Calculated properties

With GGA-PBE, we obtain for FeCuIr₄Se₈ (F4̄3m, #216) (remark: not the ground state) a density of states within about 0.4 eV of the Fermi level of 0.487 states/eV per atom, a spin polarisation near the Fermi level of -15.24 % and a largest spin moment on one atom of 2.994 μB.
Calculations on the barium hydride chloride (100) surface (P4/nmm, #129) (8.8 Å thick film) with PET-OMAD-S (machine-learned potential) yield a surface energy of 0.45 J/m².
Calculations on Pb2SSe (R-3m) with HSE yield a calculated band gap of 0.90 eV. As measured, PbS0.5Se0.5 (alloy, Fm-3m) has a band gap of 0.33 eV (300 K).
Calculations on Ga substituting for Sn in Cu2ZnSnS4 (I-42m) (1 in 4) with GGA-PBEsol yield a substitution energy of -0.69 eV.
Calculations on FeMoSi₂ (P2₁, #4) with r²SCAN yield a density of states within about 0.2 eV of the Fermi level of 0.550 states/eV per atom, a spin polarisation near the Fermi level of -35.14 % and a largest spin moment on one atom of 1.828 μB.
With LDA, we obtain for an O dopant on a N site (O_N) (next to 2 In and 4 Sc) in ordered Sc₀.₇₅In₀.₂₅N (Cmmm, #65) (on 1 of 16 sublattice sites) a lattice constant a of 6.302 Å, a lattice constant b of 8.951 Å, a lattice constant c of 3.171 Å, a mean distance from the doped site to its 6 nearest neighbours of 2.283 Å and a change in volume per atom of -0.264 %.
With PBE+D3, we obtain for the antifluorite lithia (111) surface (5.3 Å thick film) an electron affinity of 0.96 eV.
With HSE, we obtain for the cadmium tetraphosphide (010) surface (P2₁/c, #14) (5.1 Å thick film) (remark: doubtful: the cells may differ in a second way, such as a distortion that only some of them made, so their differences needn't come from the stated change) a calculated band gap of 0.67 eV. Measurements on bulk CdP4 (monoclinic, P21/c) find a band gap of 1.15 eV (polycrystal, thermal gap from electrical measurements, resistivity and Hall constant).
With HSE06@PBE, we obtain for the HfSiC₂ (112̄0) surface (R3m, #160) (8.2 Å thick film) an electron affinity of 2.71 eV.
Calculations on a P dopant on a Se site (P_Se) in Pd₂Te₂SeS (Pm, #6) (on 1 of 4 sublattice sites) with rev-vdW-DF2 yield a density of states within about 0.4 eV of the Fermi level of 0.416 states/eV per atom.
Calculations on GST-225 (P1̄, #2) with GGA-PBEsol yield a formation energy of -0.06 eV per atom. Measurements on Ge2Sb2Te5 (layered tetradymite-like, P-3m1) find a formation enthalpy of -96.16 kJ/mol (298 K, silver-saturated, extrapolated from 455-505 K, EMF of galvanic cells).
Calculations on a two-dimensional (2D) nanosheet of WMoSe₂Te₂ (Pmn2₁, #31) (1 monolayer) with r²SCAN+rVV10 (remark: doubtful) yield an ionization potential of 4.88 eV.
With HSE, we obtain for the B1 aluminum nitride (110) surface (8.6 Å thick film) an ionization potential of 5.37 eV. In the lab, AlN (P63mc) shows an ionisation energy of 9.5 eV (air-exposed epitaxial film, unchanged after sputter and anneal, synchrotron ARUPS).
With LDA, we obtain for the neutral Ti vacancy (V_Ti) in H-phase Ti₂CS (periodic cell with 32 atoms) a density of states within about 0.4 eV of the Fermi level of 0.343 states/eV per atom.
Calculations on the rhombohedral germanium monotelluride (112̄0) surface (10.6 Å thick film) with GGA-PBE yield a surface energy of 0.29 J/m².
With GGA-PBEsol, we obtain for the fluorite-type PtGa₂ (110) surface (8.4 Å thick film) a surface energy of 1.17 J/m².
Calculations on the elemental silver (001) surface (8.1 Å thick film) with WC yield a density of states within about 0.2 eV of the Fermi level of 0.287 states/eV per atom.
With LDA (VWN), we obtain for a thin film exposing the (100) face of indium bismuthide (approximately 10 Å thick, with Sb on the outermost Bi sites) a density of states within about 0.2 eV of the Fermi level of 0.359 states/eV per atom.
With r²SCAN, we obtain for the Sn₂GeSeTe₂ (112̄0) surface (P3m1, #156) (8.5 Å thick film) an ionization potential of 4.89 eV.
Calculations on a sheet of BN (P-6m2) (1 layer) with GGA-PBEsol yield a calculated smallest direct gap of 4.624 eV. As measured, BN (hexagonal (layered), P63/mmc) has a smallest direct gap of 6.42 eV (film, 300 K, photocurrent excitation spectroscopy).
With vdW-DF-C09, we obtain for a two-dimensional (2D) nanosheet of romarchite (stannous oxide) (1 monolayer) an electron affinity of 2.26 eV. Experimentally, SnO (P4/nmm) has an electron affinity of 3.8 eV (printed film about 4 nm thick, UPS).
With SevenNet-l3i5 (machine-learned potential), we obtain for BaSr₃Zr₄O₁₂ (Pm, #6) an energy of mixing from SrZrO3 and BaZrO3 in the Pnma structure of 8.853 meV/atom.
Calculations on a neutral S vacancy (site 3 of 3) in Cd2Zn2S3Se (Pm) (32-atom cell, from the pure elements) with PET-MAD-S 1.6 (machine-learned potential) yield a formation energy of 2.46 eV.
Calculations on KNi₂Se₂ (I4/mmm, #139) with AM05 yield a density of states within about 0.4 eV of the Fermi level of 1.128 states/eV per atom.
Calculations on the WSiC₂ (112̄0) surface (P3m1, #156) (4.6 Å thick film) with LDA (remark: doubtful: it includes the strain energy of another functional's geometry) yield a surface energy of 2.46 J/m².
With rVV10, we obtain for a two-dimensional (2D) nanosheet of PdPtTe₄O₁₀ (P1̄, #2) (1 monolayer) a mean distance to the nearest neighbour of 1.935 Å, a height between the outermost atoms of 6.124 Å, a lattice constant a of 6.562 Å and a lattice constant b of 6.695 Å.
With WC, we obtain for the C54-titanium disilicide (100) surface (4.8 Å thick film) a calculated band gap of 0.00 eV. Measurements on bulk TiSi2 (Fddd) find a band gap of 0 eV (a metal, no gap).
With r²SCAN, we obtain for the ordered Ga₀.₂₅Al₀.₇₅As (010) surface (Cm, #8) (8.0 Å thick film) an ionization potential of 5.72 eV.
Calculations on a thin film exposing the (112̄0) face of MgSnAs₂ (about 9 Å thick, orientation given in the ordered crystal's axes, with phosphorus in place of the outermost arsenic) with GGA-PBE yield an electron affinity of 4.53 eV.
With PBE0, we obtain for In₂Ga₂S₂TeSe (P31m, #157) a calculated widest gap near the Fermi level of 1.431 eV and a calculated gap between filled and empty levels of 1.431 eV.
With r²SCAN, we obtain for Y₂ScInAl₈N₁₂ (Cm, #8) a volume of 12.0 Å³ per atom.
Calculations on the (100) surface of In (I4/mmm) (6.7 Å film) with WC (remark: doubtful) yield a density of states within about 0.2 eV of the Fermi level of 0.504 states/eV per atom.